Computed values

Calculations on Ba2 O6 Pb1 Te1 (C2/m, #12) with hybrid DFT (HSE06) (remark: doubtful: two programs disagree under PBEsol) yield a theoretical minimum direct band gap of 4.085 eV.
Calculations on S3 Sb2 (Fddd, #70) with DFT (r2SCAN) yield a theoretical minimum direct band gap of 0.378 eV. Experiment gives S3 Sb2 (Pnma) a smallest direct gap of 1.72 eV (single crystal, direct, optical absorption).
With PBEsol0, we obtain for Ga1 In1 Mg1 O4 (R3m, #160) (-1.6% (0001) biaxial strain) a theoretical minimum direct band gap of 4.591 eV.
With GW (G0W0 from r2SCAN), we obtain for Sb2SSe2 (R3m) a theoretical minimum direct band gap of 0.674 eV. In the lab, Sb2SSe2 (alloy, Pnma) shows a band gap of 1.25 eV (nanostructure, optical absorption).
With hybrid DFT (HSE06), we obtain for Ge6 Se8 Sn1 (R-3, #148) (+1.2% shear, axes [1-100] and [0001]) a theoretical minimum direct band gap of 0.946 eV.
With hybrid DFT (HSE06), we obtain for Bi1 Nb1 O4 (Cmc21, #36) (+0.75% (001) biaxial strain) a theoretical minimum direct band gap of 3.974 eV, a strain energy of 0.956 meV/atom and a mean in-plane stress σ∥ (positive = tensile) of 1.915 GPa. When unstrained Bi1 Nb1 O4 (P-1) is measured, the band gap is 3.36 eV (powder, diffuse reflectance).
With HLE17, we obtain for Ag3 Bi1 K1 Rb2 Sb1 (R3m, #160) a theoretical minimum direct band gap of 1.929 eV.
Calculations on Cl6 Mg1 Ti1 (R-3, #148) with HISS yield a theoretical minimum direct band gap of 3.851 eV, a VRH shear modulus G of 21.51 GPa, an isotropic Young's modulus in the Voigt–Reuss–Hill (VRH) scheme of 50.04 GPa, a c11 of 45.62 GPa, a c12 of 2.77 GPa and a c13 of 17.60 GPa.
Calculations on Cl8 Cs2 Hg2 Pd1 (C2/m, #12) (with the lattice vectors of Rb2PdHg2Cl8) with WC (remark: doubtful: it relaxed to a cell whose proportions differ from the given one's by over 8%) yield a theoretical minimum direct band gap of 1.616 eV.
With DFT (LDA), we obtain for O3 Pb1 Zr1 (R-3c, #167) a theoretical minimum direct band gap of 2.650 eV.
Calculations on O3 Pb1 Zn2 (Immm, #71) (external pressure of 5 GPa) with DD-RSH-CAM+SOC yield a theoretical minimum direct band gap of 3.007 eV.
With hybrid DFT (HSE06), we obtain for H2 K1 O6 Rb1 S2 (P1, #1) (+3% [001] uniaxial strain) a theoretical minimum direct band gap of 6.503 eV, a strain energy of 0.476 meV/atom and an applied uniaxial stress (σ > 0 for tension) of 0.527 GPa.
With B3LYP, we obtain for C1 S2 (P42/mnm, #136) (external pressure of 2 GPa) a theoretical minimum direct band gap of 3.652 eV.
Calculations on C3H3BrN2S3 (P21/m) with DFT (LDA) yield a theoretical minimum direct band gap of 1.548 eV.
With hybrid DFT (HSE06), we obtain for Pb7 S6 Se2 Sn1 (C2/m, #12) (-1.5% biaxial (100) strain at constant perpendicular cell length) a theoretical minimum direct band gap of 0.530 eV, a strain energy of 5.051 meV/atom and a mean in-plane stress σ∥ (positive = tensile) of -1.981 GPa.
Calculations on Hg1 Mg1 Se2 (R3m, #160) with HSE06@PBE yield a theoretical minimum direct band gap of 1.056 eV.
With B1WC, we obtain for brownmillerite Ba2In2O5 a theoretical minimum direct band gap of 2.090 eV. In experiments on it, the optical gap is 2.94 eV (at an unstated temperature, by diffuse reflectance spectroscopy, on a polycrystal).
With TASK, we obtain for C1 O2 (P42/mnm, #136) (external pressure of 1 GPa) a theoretical minimum direct band gap of 9.496 eV.
With r2SCAN+rVV10, we obtain for Al8 As1 N4 P3 (Cm, #8) a theoretical minimum direct band gap of 0.344 eV.
Calculations on H1 K1 P1 (P1, #1) (-1.5% [100] uniaxial strain) with TASK yield a theoretical minimum direct band gap of 3.763 eV.
With optB86b-vdW, we obtain for Ga6AlInAs7Sb (Cm) (-1.5% uniaxial strain along [001], other dimensions held) a theoretical minimum direct band gap of 0.280 eV.
Calculations on Mg1 Pb3 Se6 Sn2 (P3m1, #156) (+1% [11-20] uniaxial strain) with SCAN yield a theoretical minimum direct band gap of 0.267 eV.
With PBE0, we obtain for Ga4 In3 N7 (R3m, #160) a theoretical minimum direct band gap of 1.942 eV.
Calculations on Mg2Hg3Te5 (I-4m2) with hybrid DFT (HSE06) yield a theoretical minimum direct band gap of 1.051 eV.